orthorhombic CsPbBr3 (space group Pnma), +1.6% uniaxial strain along [001] by r²SCAN → lowest optical phonon at the zone centre (negative if imaginary) 18.51 cm⁻¹, mean electronic relative permittivity 3.612, long-wavelength refractive index (mean over directions) 1.901
cubic RhTiLiSi (space group F-43m, cubic) by WC → theoretical smallest direct gap 1.618 eV
ZnO (space group F-43m) by vdW-DF2 → volume 13.0 Å³/atom; vs lab value: ZnO (P63mc): volume = 11.90 Å³/atom (293 K, diffraction)
Rb2SnBrI3 (space group Immm) by LDA (remark: without LO-TO splitting) → highest zone-center phonon frequency 128 cm-1
orthorhombic yttrium monocarbide (space group Cmcm, orthorhombic), with the lattice vectors of YB by PBEsol → density of states within about 0.2 eV of the Fermi level 0.509 states/eV per atom, mean Fermi velocity 4.436 10⁵ m/s, Drude plasma energy (mean over directions) 4.418 eV, resistivity times mean free path, ρλ (mean over directions) 13.44 10⁻¹⁶ Ω m²
AcRhH6 (space group R-3m), -3% biaxial strain in the (0001) plane by PET-OMat-S+D3(BJ) (machine-learned potential) (remark: without LO-TO splitting) → highest zone-center phonon frequency 1975 cm-1
tetragonal MoHf4 (space group I4/m, tetragonal) by MACE-MPA-0 (machine-learned potential) → formation energy -0.02 eV/atom
rhombohedral Pb7S2Se3Te2 (space group R3m, rhombohedral) by HSE06 → volume 39.5 Å³/atom
V3PdAu (space group Fmm2) by PBEsol (remark: doubtful: it relaxed to a cell whose proportions differ from the given one's by over 8%) → volume 14.0 Å³/atom
monoclinic InBiNa2S4 (space group P2/m, monoclinic) by PBEsol → formation energy -0.84 eV/atom
rhombohedral Al3In2N5 (space group R-3m, rhombohedral), +2% [11-20] uniaxial strain by r²SCAN → theoretical smallest direct gap 2.870 eV
orthorhombic Ag2GeS2Te (space group Cmc2_1, orthorhombic) by HISS → theoretical smallest direct gap 1.975 eV
YPd2AlGa2 (space group P-3m1) by PET-OMat-S (machine-learned potential) (remark: without LO-TO splitting) → highest zone-center phonon frequency 261 cm-1
tetragonal Rh3Pd (space group P4/mmm, tetragonal) by MS2 → density of states within about 0.2 eV of the Fermi level 1.355 states/eV per atom, mean Fermi velocity 3.751 10⁵ m/s
tetragonal Ni2RhMgC (space group P4/mmm, tetragonal) by PBEsol+DMFT → largest lasting moment of a d shell in the paramagnet 0.087 μB, largest instantaneous moment of a d shell 1.173 μB, mass enhancement of the quasiparticles 1.256
Ba2SrCu3O6 (space group C2/m), +1.6% biaxial strain in the (100) plane by r²SCAN (remark: doubtful: the average over energy may be far from the value at the Fermi level itself, and can even change the other way) → density of states within about 0.4 eV of the Fermi level 0.210 states/eV per atom